Cr3V2 (space group I4/mmm) / GGA-PBEsol / atomic volume: 11.8 Å³ per atom
rock-salt scandium nitride (space group Fm-3m) / SCAN / atomic volume: 11.4 Å³ per atom [experiment: volume = 10.94 Å³/atom (diffraction)]
Al3Ru4Ge (space group Im-3m) / GGA-PBEsol / atomic volume: 13.2 Å³ per atom
Zn3HgPb2O6 (space group P3m1) / PBEsol+D3(BJ) / atomic volume: 15.0 Å³ per atom